Simulation summary

Within PET-OMat-S (machine-learned potential), ZnSrSeO₅ (space group C2/c, no. 15) (on the lattice of SrZnTeO5) (remark: without LO-TO splitting) is found to have a highest phonon wavenumber at q = 0 (without LO–TO splitting) of 592 1/cm.
Within LDA, Co2Sn2Si (space group P-3m1) is found to have a density of states within about 0.2 eV of the Fermi energy of 0.600 states/eV per atom.
Within evGW@r²SCAN, Zn₃MgSe₄ (space group Pm, no. 6) is found to have a computed smallest valence-to-conduction band gap at the same k-point of 3.320 eV.
rock-salt ZrN (space group Fm-3m) (+3% biaxial strain in the (111) plane) was studied in r²SCAN+D3(BJ), where its volume equals 12.3 Å^3/atom. In experiments on unstrained ZrN (Fm-3m), the volume is 11.99 Å³/atom (diffraction).
Within r²SCAN, β-ZrSi is found to have a density of states within about 0.2 eV of the Fermi energy of 0.266 states/eV per atom, a mean magnitude of the group velocity on the Fermi surface of 5.119 10⁵ m/s, a Voigt–Reuss–Hill shear modulus of 96.54 GPa, an aggregate Young's modulus Y (VRH) of 238.2 GPa, a ν (Hill average) of 0.234 and an isotropic aggregate V_P of 7.029 km/s.
Co₂PtSi₂ (space group P4/mbm, no. 127) was studied in OFR2, where its density of states within about 0.2 eV of the Fermi energy equals 0.585 states/eV per atom.
monoclinic TaBiBa₂O₆ (+2% uniaxial strain along [001], other dimensions held) was studied in PBEsol, where its lowest Γ-point phonon frequency excluding acoustic modes (imaginary reported as negative) equals 60.56 1/cm, its ⟨ε_∞⟩ equals 5.703 and its orientationally averaged refractive index in the long-wavelength limit equals 2.388.
Within r²SCAN, CsNa2Bi (space group Pmmn) (-0.5% uniaxial strain along [010]) (remark: without LO-TO splitting) is found to have a highest phonon wavenumber at q = 0 (without LO–TO splitting) of 183 1/cm.
TlCaO₆I (space group P312, no. 149) was studied in r²SCAN+D3(BJ)-ATM, where its volume equals 14.0 Å^3/atom.
Within SCAN+rVV10, ZnCa₂Te₃ (space group P3̄m1, no. 164) is found to have a volume of 29.2 Å^3/atom.
CsK2Cl3 (space group P-3m1) (on the lattice of CsK2Br3) was studied in N12 (remark: without LO-TO splitting), where its highest phonon wavenumber at q = 0 (without LO–TO splitting) equals 145 1/cm.
Rb3LaF6 (space group C2/m) was studied in PBEsol, where its K_0 equals 27 GPa.